DFT results

formula  space group  case  method  remark  result  measured
GeSSe  -  sheet  PBEsol+D3(BJ)  doubtful  ionization potential 6.0 eV  -
thorium nitride bromide (ThNBr)  P4/nmm  -  GGA-PBEsol  doubtful: it relaxed to a cell whose proportions differ from the given one's by over 8%  computed band gap E_g 2.4 eV  -
vacancy-ordered double perovskite rubidium hexachlorostannate  -  -  PET-OMat-S (machine-learned potential)  -  ΔE_f -1.7 eV/atom  formation enthalpy = -1529 kJ/mol, or -1.761 eV/atom (single crystal, 298 K)
MoSTe  -  sheet, untwisted bilayer, Te facing a hollow of the other layer  CHGNet 0.3.0+D3(BJ) (machine-learned potential)  -  bilayer E_bind per unit area 0.663 J m-2  -
Ti2AlBi  Pmma  -  GGA-PBEsol  -  DOS within ~0.4 eV of E_F 0.893 states/eV per atom  -
WSeTe  -  sheet, two layers, turned 180°, Te over Se  BLYP  doubtful  E_vac − E_CBM 4.4 eV  -
ordered Si0.5Ge0.5O2  Pmma  2:2 superlattice  LDA  -  computed band gap E_g 4.1 eV  -
Al3PSbAs  Pmm2  1:1 superlattice  MACE-MPA-0 (machine-learned potential)  -  elastic Debye temperature θ_D 358.8 K  -
tungsten sulfoselenide (WSeS)  P-6m2  2:2 superlattice  GGA-PBEsol  -  harmonic mean of the directional hole effective masses 0.707 m₀  -
Cs2AgAuO2  Amm2  2 + 2 superlattice  SevenNet-0 (machine-learned potential)  -  ΔE_f -0.8 eV/atom  -
PdNiGe2  Pmc21  -  MACE-MPA-0 (machine-learned potential)  -  ΔE_f -0.4 eV/atom  -
ordered Ga0.5Al0.5P  P-4m2  -  r²SCAN  -  electron effective mass m* 0.49 m₀  -
SbNbC2  P63mc  -  GGA-PBE  doubtful: it includes the strain energy of another functional's geometry  ΔE_f 0.6 eV/atom  -
molybdenum sulfide selenide (MoSeS)  Pc  2:2 superlattice  WC  -  computed band gap E_g 0.7 eV  MoSeS (P3m1): band gap = 1.96 eV (film, 1 layer, 13 K, scanning tunnelling spectroscopy)
Ge2SbBiSe5  -  sheet, bilayer, parallel stacking, Se over Sb  rev-vdW-DF2  -  unit-cell edge length a 4.045 Å; mean nearest-neighbor separation 2.824 Å; thickness between the outermost atoms 29.99 Å; center-to-center interlayer distance 16.47 Å  -
rhombohedral perovskite lanthanum aluminate  -  -  SevenNet-0 (machine-learned potential)  -  ΔE_f -3.3 eV/atom  formation enthalpy = -1801.6 kJ/mol (perovskite, 298 K)